Simulation summary

PtSeO₄ (I4̄), on the lattice of PtSO4 / SCAN / calculated smallest direct gap 1.788 eV
ordered In₂S₀.₅Se₀.₅Te₂ (Pm) / HSE06+D3(BJ) / calculated smallest direct gap 0.413 eV
Ge₅Si (I4̄m2), +0.8% biaxial strain in the (001) plane / B3PW91 (remark: doubtful: the k-mesh, or the interpolation on it, may be too coarse) / calculated smallest direct gap 1.281 eV
Sb₂S₃ (R3̄m) / HSE06+D3 / calculated smallest direct gap 0.895 eV [experimental value: Sb2S3 (Pnma): smallest direct gap 1.72 eV (single crystal, direct, optical absorption)]
Ge2SeTe (R3m), +3% uniaxial strain along [1-100] / HLE17 / calculated smallest direct gap 1.495 eV
LaAuOS (Cmme) / GW (G0W0@HSE06) / calculated smallest direct gap 1.689 eV
AgCuGa2O4 (P-6m2), -3.6% biaxial strain in the (0001) plane, other dimensions held / r2SCANh / calculated smallest direct gap 2.851 eV
TiTlAuAg₂Te₄ (P4̄2m) / HSE06 / calculated smallest direct gap 2.037 eV
CsB₃S₅ (P1) / PBEsol / calculated smallest direct gap 2.416 eV
AlGaO₃ (R3̄) / HSE06 / calculated smallest direct gap 6.177 eV [experimental value: AlGaO3 (alloy, R-3c): band gap 6.45 eV (film, XPS energy-loss onset)]
ScLaO₃ (R3̄) / HSE06 / calculated smallest direct gap 5.747 eV [experimental value: ScLaO3 (Pnma): band gap 6.0 eV (onset of optical conductivity)]
Hg₂SnTl₂Te₄ (C2/m) / mBJ / calculated smallest direct gap 0.854 eV
TeS₂ (P3̄m1) / M08-HX / calculated smallest direct gap 2.694 eV
chalcopyrite CdSiP₂, at 1 GPa / GW (G0W0@HSE06) / calculated smallest direct gap 2.024 eV [experimental value: CdSiP2 (I-42d) at ambient pressure: smallest direct gap 2.71 eV (300 K, reflectance spectra)]
chalcopyrite-type ZnSiP₂, -0.8% uniaxial strain along [100] / HSE06 / calculated smallest direct gap 2.062 eV / energy relative to the unstrained cell 0.438 meV/atom / uniaxial stress, positive in tension -0.865 GPa [experimental value: unstrained ZnSiP2 (chalcopyrite, I-42d): smallest direct gap 2.98 eV (A transition, pseudodirect material)]
ordered In₂SnTe₀.₅S₀.₅ (I4̄), on the lattice of Ga4Sn2TeS / HSE06 / calculated smallest direct gap 1.063 eV